Calculated properties

* Ag2Te2S in C2/m: DFT-PBEsol volume 26.1 Å³/atom
* Sb3Se4 in R-3m, -3.6% axial strain in the [11-20] direction: vdW-DF volume 30.7 Å³/atom
* Pd8Ag in I4/mmm, (001)-plane biaxial strain: +3.6%: DFT-r2SCAN volume 15.4 Å³/atom
* Co3Ga in Pm-3m, (001)-plane biaxial strain: +1%: DFT-PBEsol volume 11.1 Å³/atom
* manganese monogermanide in P6/mmm, ferromagnetic (0001) planes stacked antiferromagnetically: HSE12s volume 20.0 Å³/atom
* bcc nickel: r2SCAN+rVV10 volume 10.5 Å³/atom [experimental value: Ni (Fm-3m): volume = 10.94 Å³/atom (293 K, diffraction)]
* CsScCuF6 in P312: SevenNet-0 (machine-learned potential) volume 19.0 Å³/atom
* Hf2N2Se in P6_3/mmc: SevenNet-0+D3(BJ) (machine-learned potential) volume 14.8 Å³/atom
* Zn3SnS4 in Pm-3m: PET-MAD-S 1.6 (machine-learned potential) volume 18.1 Å³/atom
* Fe2Pt in P-3m1, external pressure of 10 GPa: DFT-HSE06 volume 13.2 Å³/atom
* Hf4C2AsS in P-6m2: MS-PBEl volume 15.2 Å³/atom
* Cs4Au2PBi in Amm2: PET-OMat-S+D3(BJ) (machine-learned potential) volume 38.8 Å³/atom
* YbPt in Pm-3m, (111)-plane biaxial strain: +1.2%: r2SCAN+rVV10 volume 19.3 Å³/atom [experimental value: unstrained YbPt (Pnma): volume = 20.63 Å³/atom (diffraction)]
* Ba2IrPtO6 in Fm-3m: DFT-PBEsol volume 13.2 Å³/atom
* Ti3Al3CN5 in P3m1: MACE-MPA-0 (machine-learned potential) volume 9.3 Å³/atom
* SnPtS4 in P-4m2, +1% axial strain in the [001] direction: DFT-r2SCAN volume 22.2 Å³/atom
* hcp Mg in P63/mmc: DFT-r2SCAN volume 22.4 Å³/atom [experimental value: volume = 23.24 Å³/atom (diffraction)]
* TiGeO4 in I-4, (001)-plane biaxial strain: -0.75%: DFT-r2SCAN volume 20.2 Å³/atom
* Pt3Ni5 in I-4m2: MACE-MPA-0 (machine-learned potential) volume 12.9 Å³/atom
* CuInSn2O6 in R3, +2% uniaxial strain along [11-20]: DFT-r2SCAN volume 12.5 Å³/atom
* Si3CSe8 in C2: DFT-PBEsol volume 28.7 Å³/atom
* B-Ta2O5 in C2/c, -3% uniaxial strain along [100]: DFT-HSE06 volume 11.9 Å³/atom [experimental value: unstrained Ta2O5 (Pmmm): volume = 12.73 Å³/atom (diffraction)]
* Li3AgI4 in Pc: DFT-r2SCAN volume 33.5 Å³/atom
* Mg6Si2NF in Fm-3m, -1.6% biaxial strain in the (111) plane: DFT-HSE06 volume 15.1 Å³/atom